Computed values

Measurements on LaIn3 (Pm-3m) find a Debye temperature of 170 K (AuCu3 type, calorimetric, specific heat). Within hybrid DFT (HSE06), LaIn3 [Pm-3m] is found to have a θ<sub>D</sub> of 223 K.
Within DFT (PBE), Nb<sub>2</sub>CAs MAX phase is found to have an elastic stiffness constant C<sub>33</sub> of 336 GPa, an elastic stiffness constant C<sub>44</sub> of 164 GPa and an elastic stiffness constant C<sub>66</sub> of 110 GPa.
Experiment gives Au2 Ti1 (I4/mmm) a = 3.419 Å. Within HSEsol, Au2 Ti1 [I4/mmm] is found to have a lattice constant a of 3.393 Å and a lattice constant c of 8.553 Å.
Measurements on Br2 Hg3 Se2 (C2/m) find a = 17.529, b = 9.408, c = 9.775 Å (on the paper's own axes). Within PBE+D3, Br2 Hg3 Se2 [C2/m] is found to have a lattice constant a of 17.568 Å, a lattice constant b of 9.311 Å, a lattice constant c of 9.951 Å and a ∠(a, c) of 90.57 degrees.
Experimentally, La4Cu6MnS10 (P-1) has a volume of 19.36 Å³/atom (diffraction). La4Cu6MnS10 [P-1] was studied in RPBE, where its atomic volume equals 20 Å3/atom.
In experiments on Bi2S3 (Pnma), the Young's modulus is 41.5 GPa. Within HSE06+D3, bismuthinite (Bi2S3) [Pnma] is found to have a modulus of elasticity in shear (isotropic) of 26.1 GPa, an isotropic Young's modulus of 65.5 GPa, a ν (polycrystalline) of 0.256, an elastic stiffness constant C<sub>11</sub> of 64.3 GPa, an elastic stiffness constant C<sub>12</sub> of 27.3 GPa and an elastic stiffness constant C<sub>13</sub> of 23.0 GPa.
In the lab, Cr2O3 (R-3c) shows a formation enthalpy of -1139.7 kJ/mol (298 K). Within DFT (PBE), Cr2O3 [R-3c] is found to have a formation energy from the elements of -2.0 eV per atom.
Ti<sub>2</sub>InC MAX phase was studied in LAK, where its atomic volume equals 15 Å3/atom.
Within DFT (r2SCAN), Ga1 K1 Se4 Sn1 [I222] is found to have a lattice constant b of 8.315 Å and a lattice constant c of 8.296 Å.
Experimentally, NaBr (Fm-3m) has a C44 of 10.15 GPa (single crystal, 298 K). rock-salt NaBr [Fm-3m] was studied in DFT (r2SCAN), where its elastic stiffness constant C<sub>33</sub> equals 47.3 GPa, its elastic stiffness constant C<sub>44</sub> equals 10.9 GPa and its elastic stiffness constant C<sub>66</sub> equals 10.9 GPa.
Measurements on Ag2GeS3 (Cmc21) find a band gap of 1.98 eV (optical absorption edge). Within hybrid DFT (HSE06), Ag2GeS3 [Cmc21] (on the r2SCAN structure) is found to have a computed band-gap energy of 1.6 eV.
As measured, MgH2 (P42/mnm) has a volume of 10.27 Å³/atom (diffraction). Within DFT (r2SCAN), alpha-MgH2 [P42/mnm] is found to have an atomic volume of 10 Å3/atom.
NASICON-type RbTi<sub>2</sub>(PO<sub>4</sub>)<sub>3</sub> was studied in vdW-DF3-opt2, where its elastic stiffness constant C<sub>33</sub> equals 226 GPa, its elastic stiffness constant C<sub>44</sub> equals 80.9 GPa and its elastic stiffness constant C<sub>66</sub> equals 48.6 GPa.
Experimentally, Ga2 S4 Sr1 (Fddd) has a = 12.222, b = 20.501, c = 20.843 Å (orthorhombic layered, single crystal, 293 K, Fddd setting, single-crystal XRD, on the paper's own axes). Within MS2, Ga2 S4 Sr1 [Fddd] is found to have a lattice constant a of 12.253 Å, a lattice constant b of 20.536 Å and a lattice constant c of 20.995 Å.
Br2 Mn1 [P-3m1] was studied in rev-vdW-DF2, where its atomic volume equals 26 Å3/atom.
α-KYbW<sub>2</sub>O<sub>8</sub> was studied in r2SCAN+D3, where its spin moment of ytterbium equals 0.96 Bohr magnetons.
Within rVV10, Co1 P3 [Im-3] is found to have an elastic stiffness constant C<sub>33</sub> of 295 GPa, an elastic stiffness constant C<sub>44</sub> of 108 GPa and an elastic stiffness constant C<sub>66</sub> of 108 GPa.
As measured, BiMnO3 (C2/c) has a = 9.569, b = 5.602, c = 9.879 Å (single crystal, 4.8 K, single-crystal X-ray diffraction, on the paper's own axes). monoclinic perovskite BiMnO<sub>3</sub> [C2/c] was studied in DFT (PBEsol), where its lattice constant a equals 9.486 Å, its lattice constant b equals 5.501 Å, its lattice constant c equals 9.628 Å and its ∠(a, c) equals 108.75 degrees.
Experimentally, NiO (Fm-3m) has a longitudinal speed of sound of 6.58 km/s (298 K), a transverse speed of sound of 3.65 km/s (298 K) and a Debye temperature of 578 K (NaCl type, from elastic constants). NiO [Fm-3m] was studied in DFT (LDA), where its longitudinal wave velocity v<sub>l</sub> equals 6.91 km/s, its shear sound velocity equals 3.20 km/s and its θ<sub>D</sub> equals 519 K.
Experimentally, Ba2 Bi1 Fe1 S5 (Pnma) has an ordered moment of 3.78 μB (orthorhombic Pnma, for Fe, neutron powder diffraction). Within B3LYP, Ba2 Bi1 Fe1 S5 [Pnma] is found to have a spin moment of iron of 3.62 Bohr magnetons.
Within DFT (PBEsol), zero-dimensional perovskite Cs<sub>4</sub>PbBr<sub>6</sub> [R-3c] is found to have a highest Γ phonon frequency (with NAC) of 128 cm^-1.
In the lab, Mn3Ir (Pm-3m) shows an ordered moment of 2.6 μB (L12 (AuCu3 type), for Mn). Within revTPSS, L12-ordered Mn<sub>3</sub>Ir is found to have a spin moment of manganese of 2.71 Bohr magnetons.
In the lab, CuH (P63mc) shows a formation enthalpy of 5.1 kcal/mol (298 K). Within BEEF-vdW, CuH [P63mc] is found to have a formation energy from the elements of 0.2 eV per atom.
α-MnMoO4 [C2/m] was studied in r2SCAN0 (remark: in its own antiferromagnetic order), where its total magnetic moment per atom equals 0.0 μB per atom.
1T-PtS<sub>2</sub> was studied in PBE0 (remark: it relaxed far from the starting structure; the highest polar mode's), where its ω<sub>TO</sub>(Γ) equals 348 cm^-1.
Experimentally, PtSb2 (Pa-3) has a Debye temperature of 325 K (single crystal, 300 K, calorimetric, approximate, heat capacity). geversite (PtSb<sub>2</sub>) was studied in r2SCANh, where its θ<sub>D</sub> equals 312 K.
Measurements on Ba1 Cu1 F1 S1 (P4/nmm) find a band gap of 3.2 eV (P4/nmm, 298 K, bulk, undoped). Ba1 Cu1 F1 S1 [P4/nmm] (with r2SCAN cell and atomic positions) was studied in an optimally tuned hybrid with spin-orbit coupling, where its computed band-gap energy equals 3.2 eV.
ErPdBi [F-43m] was studied in HSE06, corrected for spin-orbit coupling (remark: 4f levels left out), where its computed band-gap energy equals 0.0 eV.
As measured, LiCoO2 (R-3m) has a shear modulus of 80 GPa (pulse-echo ultrasound), a Young's modulus of 198 GPa (pulse-echo ultrasound) and a Poisson's ratio of 0.24 (pulse-echo ultrasound). Within DFT (r2SCAN), O3-LiCoO2 is found to have a modulus of elasticity in shear (isotropic) of 104 GPa, an isotropic Young's modulus of 259 GPa, a ν (polycrystalline) of 0.243, an elastic stiffness constant C<sub>11</sub> of 405 GPa, an elastic stiffness constant C<sub>12</sub> of 112 GPa and an elastic stiffness constant C<sub>13</sub> of 72.4 GPa.
In experiments on Cu3NbSe4 (P-43m), a = 5.654 Å (powder). sulvanite Cu<sub>3</sub>NbSe<sub>4</sub> was studied in r2SCAN0, where its lattice constant a equals 5.702 Å.
Experiment gives Os (P63/mmc) a bulk modulus of 405.2 GPa (300 K). hexagonal close-packed Os was studied in revPBE+D3, where its B<sub>0</sub> equals 430 GPa.
As measured, Br1 La1 O1 (P4/nmm) has a = 4.145, c = 7.359 Å (PbFCl type). Within rev-vdW-DF2, Br1 La1 O1 [P4/nmm] is found to have a lattice constant a of 4.140 Å and a lattice constant c of 7.421 Å.